{"formula": "LiPa2TaO8", "sg": "P-42m, #111", "xc": "r2SCAN meta-GGA", "calculated E_g [eV]": 3.0}
{"formula": "Ga8As7P", "sg": "F-43m, #216", "xc": "r2SCAN meta-GGA", "calculated E_g [eV]": 1.1}
{"formula": "Zn16Al15Ge2As15S16", "sg": "R3m, #160", "xc": "r2SCANh", "calculated E_g [eV]": 1.9}
{"formula": "InBi (indium monobismuthide)", "sg": "P4/nmm, #129", "xc": "DFT-LDA", "calculated E_g [eV]": 0.0}
{"formula": "Mg3Cd2S5", "sg": "I-4m2, #119", "xc": "r2SCAN meta-GGA", "calculated E_g [eV]": 2.6}
{"formula": "ZnPdO2", "sg": "P42/mmc", "xc": "HSE06 hybrid DFT", "calculated E_g [eV]": 2.0}
{"formula": "RbGaO2", "sg": "I-42d, #122", "xc": "HSE06 hybrid DFT", "calculated E_g [eV]": 4.8}
{"formula": "InHf29N40", "sg": "C2/m, #12", "xc": "r2SCAN meta-GGA", "calculated E_g [eV]": 0.0}
{"formula": "CuGaSiTe4", "sg": "I-4, #82", "xc": "HSE06 hybrid DFT", "calculated E_g [eV]": 1.8}
{"formula": "InAl2N3", "sg": "Cmc2_1, #36", "xc": "DD-RSH-CAM with spin-orbit coupling", "calculated E_g [eV]": 4.1}
{"formula": "AgTi3Se6", "sg": "P-31m, #162", "xc": "HSE06 hybrid DFT", "calculated E_g [eV]": 0.3}
{"formula": "Bi4O7", "sg": "P-1, #2", "xc": "r2SCAN meta-GGA", "calculated E_g [eV]": 1.5, "expt.": "band gap = 1.89 eV (optical gap quoted from earlier work)"}
{"formula": "TiSi2O6", "sg": "C2", "xc": "HSE06 hybrid DFT", "calculated E_g [eV]": 6.1}
{"formula": "TiTa2Nb2Ni14Te", "sg": "P-4m2, #115", "xc": "r2SCAN meta-GGA", "calculated E_g [eV]": 0.0}
{"formula": "EuTa7O19", "sg": "P6_322, #182", "xc": "HSE06 hybrid DFT", "calculated E_g [eV]": 2.8}
{"formula": "HgBe4Te5", "sg": "I-4, #82", "xc": "HSE06 hybrid DFT", "calculated E_g [eV]": 2.5}
{"formula": "C6H5O3N", "sg": "P2_1, #4", "xc": "HSE06 hybrid DFT", "calculated E_g [eV]": 3.7}
{"formula": "Cs3BSe3", "sg": "R-3c", "xc": "r2SCAN meta-GGA", "calculated E_g [eV]": 2.5}
{"formula": "Be3WN4", "sg": "P6_3mc, #186", "xc": "G0W0 with spin-orbit coupling", "calculated E_g [eV]": 4.6}
{"formula": "ZrRuTe", "sg": "F-43m", "xc": "HSE06 hybrid DFT", "calculated E_g [eV]": 1.8}
{"formula": "Li4MgO3", "sg": "R-3m, #166", "xc": "HSE06 hybrid DFT", "calculated E_g [eV]": 6.9}
{"formula": "AcGaAs2", "sg": "Pnma, #62", "xc": "HSE06 hybrid DFT", "calculated E_g [eV]": 1.0}
{"formula": "Lu2Mg3O6", "sg": "C2/m, #12", "xc": "HSE06 hybrid DFT", "calculated E_g [eV]": 5.8}
{"formula": "Cu3Mn2TaO6", "sg": "C2/m", "xc": "HSE06 hybrid DFT", "calculated E_g [eV]": 2.9}
{"formula": "NiGa16Sn7O40", "sg": "P1, #1", "xc": "r2SCANh", "calculated E_g [eV]": 2.6}
{"formula": "Sr7Si21N32", "sg": "Pm, #6", "xc": "r2SCAN meta-GGA", "calculated E_g [eV]": 2.4}
{"formula": "Zr4MnBi2", "sg": "I4/mcm, #140", "xc": "r2SCAN meta-GGA", "calculated E_g [eV]": 0.0}
{"formula": "KWO3F", "sg": "P21/m", "xc": "an optimally tuned hybrid with spin-orbit coupling", "calculated E_g [eV]": 6.6}
{"formula": "AcWN3", "sg": "R3c, #161", "xc": "DD-RSH-CAM with spin-orbit coupling", "calculated E_g [eV]": 1.6}
{"formula": "NaTi2(AsO4)3", "sg": "R-3c", "xc": "DD-r2SCANH with spin-orbit coupling", "calculated E_g [eV]": 5.6}
{"formula": "Mg2Cd3Se5", "sg": "I-4m2, #119", "xc": "HSE06 hybrid DFT", "calculated E_g [eV]": 2.2}
{"formula": "ZrWTeO8", "sg": "P2", "xc": "HSE06 hybrid DFT", "calculated E_g [eV]": 3.6}